Calculated properties

Compound & Symmetry & System & Functional & Remark & Bulk modulus [GPa] & observed \\
\hline
CaPbTe$_{2}$ & P4/mmm & cell parameters taken from CaSnTe$_{2}$ & DFT (r2SCAN) & - & 48 & - \\
Sc2TeS & R-3m & - & PET-OMat-S (machine-learned potential) & - & 79 & - \\
β-ZnB4O7 & - & - & SevenNet-0 (machine-learned potential) & - & 210 & - \\
Ba4Sr6PdAu & Pmmm & - & MACE-MPA-0 (machine-learned potential) & - & 14 & - \\
Ta$_{6}$WPd & I4/mmm & - & DFT (r2SCAN) & - & 222 & - \\
Ba2IrHgN & P4/mmm, No. 123 & - & MACE-MPA-0 (machine-learned potential) & - & 41 & - \\
K6Na6BiP3 & Cm & - & PET-MAD-S 1.6 (machine-learned potential) & - & 18 & - \\
C$_{20}$H$_{28}$Cl$_{2}$O$_{4}$ & P2$_{1}$/c & - & HSE06+D3(BJ) & - & 9 & - \\
Pt$_{7}$Si & Fm$\bar{3}$m & - & DFT (PBEsol) & - & 270 & - \\
Hf3SnC2 & P63/mmc & - & PET-MAD-S 1.6 (machine-learned potential) & - & 144 & - \\
Ca$_{2}$Al$_{2}$S$_{5}$ & P$\bar{3}$m1 & cell parameters taken from Ca$_{2}$Al$_{2}$Se$_{5}$ & PET-MAD-S 1.6+D3(BJ) (machine-learned potential) & - & 20 & - \\
Mg$_{3}$NbAu$_{4}$ & P4/mmm & - & DFT (r2SCAN) & - & 111 & - \\
Ca$_{2}$ZnWO$_{6}$ & Fm$\bar{3}$m & - & DFT (PBEsol) & - & 158 & - \\
ScS$_{2}$ & C2/m & - & MACE-MPA-0 (machine-learned potential) & - & 72 & - \\
BaLa$_{4}$Y$_{4}$ & I4/mmm & cell parameters taken from BaEu$_{4}$Y$_{4}$ & DFT (PBEsol) & - & 28 & - \\
MgNi$_{2}$ & Pnma & - & PET-OMat-S (machine-learned potential) & - & 119 & - \\
B20 CoSi & P2$_{1}$3 & - & DFT (PBEsol) & - & 241 & bulk modulus = 207 GPa \\
CoGe$_{2}$ & Cmce & - & DFT (r2SCAN) & - & 145 & - \\
KHgN3O6 & R3, No. 146 & - & DFT (r2SCAN) & - & 28 & - \\
Sn$_{3}$Cl$_{8}$ & P2$_{1}$/c & - & rVV10 & - & 20 & - \\
PtNiSi & P4/nmm & - & PET-OMat-S (machine-learned potential) & - & 209 & - \\
Mg$_{2}$GeO$_{4}$ & I$\bar{4}$2d & - & DFT (r2SCAN) & - & 99 & Mg2GeO4 (Pnma): bulk modulus = 124.6 GPa (powder, synchrotron XRD in a diamond-anvil cell) \\
Ti$_{2}$Se & P6$_{3}$/mmc & - & DFT (PBEsol) & - & 122 & - \\
Pt$_{5}$Au & P4/mmm & - & DFT (PBEsol) & - & 263 & - \\
VNi & P4/mmm & - & hybrid DFT (HSE06) & - & 229 & - \\
C$_{8}$H$_{5}$ClAs$_{4}$ & P$\bar{1}$ & - & PET-OMat-S+D3(BJ) (machine-learned potential) & doubtful: it relaxed to a cell whose proportions differ from the given one's by over 8% & 13 & - \\
RbLiGeF6 & P312 & - & PET-MAD-S 1.6 (machine-learned potential) & - & 31 & - \\
La$_{2}$FeIr$_{4}$Sn$_{3}$ & P$\bar{4}$m2 & - & DFT (PBEsol) & - & 142 & - \\
NaSb$_{3}$O$_{4}$Br$_{2}$ & Amm2 & - & DFT (PBEsol) & - & 52 & - \\
ZrTiSnS$_{6}$ & R$\bar{3}$ & R$\bar{3}$-ordered, unlike-pair fraction 100% & PET-OMAD-S+D3(BJ) (machine-learned potential) & doubtful: it relaxed to a cell whose proportions differ from the given one's by over 8% & 48 & - \\
Ti$_{3}$Te$_{2}$Se & R32 & cell parameters taken from Zr$_{3}$Te$_{2}$Se & DFT (PBEsol) & - & 52 & - \\
Tl3Bi3Te5Se & Cm & - & DFT (r2SCAN) & - & 30 & - \\